First-principles data

| formula | symmetry | case | theory | remark | result | experimental value |
|---|---|---|---|---|---|---|
| Ga$_{5}$AlN$_{6}$ | P3m1 | - | r²SCAN+SOC | - | formation energy -0.80 eV/atom | - |
| AlZn | I41/amd | - | r2SCAN meta-GGA | - | formation energy 0.05 eV/atom | - |
| PdCoO$_{2}$ delafossite | - | +1.2% biaxial strain in the (0001) plane | HSE06 hybrid DFT | - | mean atomic volume 10.3 Å3/atom | - |
| Cu$_{2}$CaGeS$_{4}$ | I$\bar{4}$2m | - | PBEsol+D3 | - | harmonic mean of the directional hole effective masses 0.846 m_e | - |
| MgYZnGa | F$\bar{4}$3m | - | r2SCAN meta-GGA | - | softest optical mode frequency at q = 0 (negative if unstable) 124.0 cm^-1 | - |
| LaNi2Ga | R-3m | - | r²SCAN-L | - | mean atomic volume 18.3 Å3/atom | - |
| LiCa$_{2}$AgI$_{6}$ | R3 | - | HSE06 hybrid DFT | - | calculated band-gap energy 4.21 eV | - |
| ordered Ta$_{0.75}$Nb$_{0.25}$W$_{0.5}$Mo$_{0.5}$ | Pmm2 | - | PET-OMat-S (machine-learned potential) | - | mean atomic volume 17.0 Å3/atom | - |
| KAlC$_{2}$O$_{6}$ | R$\bar{3}$ | - | r2SCAN meta-GGA | - | electron effective mass 1.27 m_e | - |
| SrPdCl6 | R-3 | - | evGW0@PBEsol | - | calculated band-gap energy 3.46 eV | - |
| Ra$_{2}$YMoO$_{6}$ | Fm$\bar{3}$m | - | PET-MAD-S 1.6 (machine-learned potential) | - | K$_{0}$ 118 GPa | - |
| Nb$_{2}$W$_{3}$Al | R$\bar{3}$m | on the lattice of Nb2V3Al | DFT (PBEsol) | doubtful | direction-averaged Drude plasma frequency 4.947 eV; unscreened plasma frequency along c 4.577 eV | - |
| Pb$_{3}$S$_{2}$Se | C2/c | -2.4% biaxial strain in the (001) plane, other dimensions held | r2SCAN meta-GGA | - | E$_{strained}$ − E$_{unstrained}$ 12.94 meV atom⁻¹; mean in-plane normal stress in the tension-positive convention -3.292 GPa | - |
| MgPd$_{3}$Ag$_{2}$ | P$\bar{3}$m1 | - | GAM | - | formation energy -0.30 eV/atom | - |
| Sn$_{2}$Ge$_{3}$Se$_{6}$ | C2 | - | HSE06 hybrid DFT | - | mean atomic volume 26.4 Å3/atom | - |
| Al$_{2}$Se$_{5}$ | C2/m | -3% uniaxial strain along [010], other dimensions held | rVV10 | - | E$_{strained}$ − E$_{unstrained}$ 6.832 meV atom⁻¹; uniaxial stress (+ tensile, − compressive) -2.932 GPa | - |
| Ga4AlAs5 | I-4 | - | DFT (PBEsol) | - | electron effective mass 0.04 m_e | - |
| Ba4Au | Pm-3m | - | WC | - | density of electronic states g(E) within roughly 0.2 eV on either side of the Fermi level 0.898 states/eV per atom | - |
| Zr$_{2}$S | P$\bar{3}$m1 | - | mBEEF | - | formation energy -1.15 eV/atom | - |
| BaLa3Pd | I4mm | - | r2SCAN meta-GGA | - | mean atomic volume 39.6 Å3/atom | - |
| TiAuGa | F$\bar{4}$3m | - | DFT (PBEsol) | doubtful | harmonic mean of the directional hole effective masses 0.927 m_e | - |
| wurtzite indium monophosphide | - | -0.75% uniaxial strain along [1-100] | HSE06 hybrid DFT | - | mean atomic volume 25.6 Å3/atom | unstrained InP (F-43m): volume 25.41 Å³/atom (diffraction) |
| Mo$_{2}$CuRh | I4/mmm | - | DFT (PBEsol) | - | single-crystal elastic constant C13 193.6 GPa; single-crystal elastic constant C33 379.1 GPa; single-crystal elastic constant C44 124.4 GPa; direction-averaged Drude plasma frequency 5.584 eV; bare in-plane plasma frequency ω$_{p}$,ab 5.968 eV; unscreened plasma frequency along c 4.723 eV | - |
| ordered Ba$_{0.5}$Ca$_{0.5}$InN | Imma | - | DFT (PBEsol) | - | formation energy -0.46 eV/atom | - |
| ZnInAlS$_{4}$ | I$\bar{4}$ | on the lattice of ZnGaAlS4 | HSE06 hybrid DFT | - | calculated direct gap E$_{g}$,dir 3.502 eV | - |
| LaRhNiGa$_{2}$ | I$\bar{4}$m2 | on the lattice of SrRhNiGa2 | r2SCAN meta-GGA | - | (ρλ)_c 8.585 10⁻¹⁶ Ω m² | - |
| Ba$_{2}$GaTaO$_{6}$ | Fm$\bar{3}$m | - | r²SCAN+D3(BJ) | doubtful | harmonic mean of the directional hole effective masses 1.304 m_e | - |
| TaSn | Cmmm | - | HSE06 hybrid DFT | - | density of electronic states g(E) within roughly 0.4 eV on either side of the Fermi level 0.410 states/eV per atom | - |
| Ca3Ga2O6 | I4/mmm | at 6 GPa | r2SCAN meta-GGA | - | a 3.722 Å; unit-cell edge length c 18.66 Å; density 4.570 g/cm³; mean nearest-neighbour (NN) spacing 1.979 Å; shortest bond length from Ga to its first coordination sphere 1.842 Å; distance from gallium to the furthest atom in its first coordination sphere 1.900 Å | - |
| chlorine(V) fluoride (ClF$_{5}$) | Cmc2$_{1}$ | - | rVV10 | without LO-TO splitting | highest optical phonon frequency at Γ 678 cm^-1 | - |
| ZrRuIrIn | I$\bar{4}$m2 | - | optB86b-vdW | - | density of electronic states g(E) within roughly 0.4 eV on either side of the Fermi level 0.244 states/eV per atom | - |
| Li2InGaSe4 | I-4 | - | r²SCAN+D3(BJ) | - | formation energy -1.05 eV/atom | - |